CGe2Si3 (P3m1), neutral vacancy on the germanium sublattice (VGe) (site 2 of 2), 24-atom host supercell by GFN1-xTB (tight binding) -> electronic density of states near the Fermi level (within about 0.4 eV) 0.304 states/eV per atom
TiZrO4 (Pc) by PBEsol0 -> calculated band gap 5.23 eV; vs observed: TiZrO4 (alloy, Pbcn): band gap 3.65 eV (diffuse reflectance at room temperature)
(110)-oriented CNb surface (F-43m), slab thickness = 13.7 Å by revPBE (remark: doubtful: it includes the strain energy of another functional's geometry) -> surface formation energy 1.80 J/m2; vs observed: CNb (Fm-3m): mean surface energy 2.35 J/m²
GaGdO3 (C2/m) by DFT-PBEsol -> volume 13.6 Å³/atom
(100)-oriented orthorhombic Ag3Sn surface, slab thickness = 9.6 Å by WC (remark: doubtful: it includes the strain energy of another functional's geometry) -> surface formation energy 0.74 J/m2
MnP, film, in (100) orientation,, around 8 angstroms thick, outermost phosphorus swapped out for tellurium by DFT (LDA) -> work function φ 4.69 eV
(100)-oriented As2Ga3Sb surface (I-4m2), slab thickness = 4.1 Å by DFT-PBEsol -> surface formation energy 0.52 J/m2
(100)-oriented chalcostibite CuS2Sb surface (Pnma), slab thickness = 12.0 Å by DFT-PBE -> EA 4.81 eV; vs observed: CuS2Sb (Pnma): electron affinity 3.43 eV (XPS)